First-principles data

When AsI$_{3}$ in R-3, rhombohedral is calculated with B3LYP (remark: it relaxed far from the starting structure), the E$_{f}$ is -0.23 eV/atom. Measurements on it find a formation enthalpy of -58.2 kJ/mol (D0_5, trigonal, 298 K).
We ran r²SCAN with independent particles and HSE06's gap, where absorption reaches 1 per μm on O$_{3}$Pb$_{2}$ in P2$_{1}$/c, monoclinic (on the r2SCAN structure) (remark: by direct transitions alone, 0.22 eV above the indirect gap) and found that its calculated optical energy gap is 2.22 eV.
We ran r²SCAN+D3 on CrB-type SiY and found that its atomic volume is 21.4 A^3/atom.
We ran LC-ωPBE on CdCu$_{2}$S$_{4}$Si in Pmn2$_{1}$, orthorhombic (on the r2SCAN structure) and found that its calculated smallest direct gap is 7.26 eV. In experiments on it, the band gap is 2.52 eV (powder, UV/Vis/NIR diffuse reflectance).
When beta-O$_{3}$U is calculated with r²SCAN0, the E$_{f}$ is -3.38 eV/atom. In experiments on O3U (P21), the formation enthalpy is -1220 kJ/mol (β).
When H-form O$_{10}$P$_{4}$ is calculated with PBE (remark: it relaxed far from the starting structure), the atomic volume is 19.5 A^3/atom. Measurements on it find a volume of 14.59 Å³/atom (diffraction).
We ran revPBE on BaFeF4 in Cmc21 and found that its E$_{f}$ is -2.81 eV/atom.
When AlCuTe$_{2}$ in I-42d, tetragonal is calculated with LDA, the atomic volume is 26.1 A^3/atom.
When spinel CdCr2Se4 in Fd-3m is calculated with r²SCAN, Reuss's bound at 300 K, the compression modulus is 71 GPa. Experiment gives it a bulk modulus of 81 GPa (powder, 300 K, synchrotron XRD in helium).
When H$_{3}$O$_{4}$P in P2$_{1}$/c, monoclinic is calculated with r2SCAN, the unit-cell edge length b is 4.781 Å, the c is 11.662 Å and the β angle is 95.84 deg.
When chalcopyrite CdSiAs2 in I-42d is calculated with r²SCAN+rVV10, the E$_{f}$ is -0.19 eV/atom. In the lab, it shows a formation enthalpy of -74.5 kJ/mol, or -0.193 eV/atom.
We ran rVV10 on L12 Pd3Sn in Pm-3m and found that its E$_{f}$ is -0.47 eV/atom.